First-principles data

LaPdGe$_3$ [#107] | r2SCAN | mean atomic volume: 20.3 A^3/atom
raspite-type lead tungsten oxide | r2SCAN | mean atomic volume: 15.2 A^3/atom [measured: volume = 14.89 Å³/atom (diffraction)]
NaSr$_2$InBr$_6$ [#146] | r2SCAN+rVV10 | mean atomic volume: 35.6 A^3/atom
Ca$_2$NiRh$_4$Sb$_3$ [#115] | r2SCAN | mean atomic volume: 19.9 A^3/atom
Ni$_9$PtGe$_2$ [#123] | r2SCAN | mean atomic volume: 11.3 A^3/atom
Na$_2$H$_2$P$_2$O$_7$ [#70] | r2SCAN | mean atomic volume: 11.0 A^3/atom [measured: volume = 11.21 Å³/atom (diffraction)]
Tl$_3$CuMn$_2$Cl$_9$ [#12] | r2SCAN+U | mean atomic volume: 24.6 A^3/atom
C$_9$H$_{10}$N$_6$O$_9$Zn [#2] | r2SCAN+rVV10 | mean atomic volume: 9.8 A^3/atom
SrCaSe$_2$ [#166] | r2SCAN+rVV10 | mean atomic volume: 28.0 A^3/atom
W$_2$Al$_3$Ge [#1] | r2SCAN | mean atomic volume: 15.0 A^3/atom
Ba2OSe [Pmn21] | r2SCAN+rVV10 | mean atomic volume: 28.5 A^3/atom
Cs$_3$RbHg$_2$Sn$_2$ [#6] | r2SCAN | mean atomic volume: 45.5 A^3/atom
YCrSe$_3$ [#62] | r2SCAN | mean atomic volume: 21.6 A^3/atom
Eu$_2$Zn$_2$P$_3$ [#12] | r2SCAN | mean atomic volume: 20.7 A^3/atom [measured: volume = 21.38 Å³/atom (200 K, diffraction)]
C$_7$H$_{16}$N$_2$O [#18] | r2SCAN+rVV10 | mean atomic volume: 7.9 A^3/atom
Cr$_5$P$_4$ [#87] | r2SCAN | mean atomic volume: 14.6 A^3/atom
KAlVCl$_6$ [#163] | r2SCAN+U+rVV10 | mean atomic volume: 25.6 A^3/atom
Pa$_2$NiSi$_3$ [#25] | r2SCAN | mean atomic volume: 18.1 A^3/atom
EuCoN3 [C2/m] | r2SCAN | mean atomic volume: 15.2 A^3/atom
ScH$_2$I$_3$ [#194] | r2SCAN+rVV10 | mean atomic volume: 33.2 A^3/atom
Cs$_2$GeH$_4$ [#11] | r2SCAN+rVV10 | mean atomic volume: 28.0 A^3/atom
(NH$_4$)$_2$MnF$_6$ [#186] | r2SCAN+U+rVV10 | mean atomic volume: 7.9 A^3/atom
MnIO$_2$ [#166] | r2SCAN+U | mean atomic volume: 15.3 A^3/atom
Rb$_4$AtBr$_3$ [#65] | r2SCAN+rVV10 | mean atomic volume: 43.1 A^3/atom
Rb$_2$BaIrO$_5$ [#71] | r2SCAN | mean atomic volume: 17.0 A^3/atom
Ce$_3$Am$_2$O$_{10}$ [#12] | r2SCAN | mean atomic volume: 13.3 A^3/atom
CaCo4Sn4Ge2 [I-42m] | r2SCAN | mean atomic volume: 17.4 A^3/atom
SrY2Sn2 [P4/mbm] | r2SCAN | mean atomic volume: 30.7 A^3/atom
Ra$_2$SrV$_2$O$_8$ [#160] | r2SCAN | mean atomic volume: 16.0 A^3/atom
Nb$_3$RhIr$_2$ [#123] | r2SCAN | mean atomic volume: 15.8 A^3/atom
Sr$_2$AuZn [#11] | r2SCAN | mean atomic volume: 30.3 A^3/atom
TaV$_3$Mo$_4$ [#47] | r2SCAN | mean atomic volume: 14.9 A^3/atom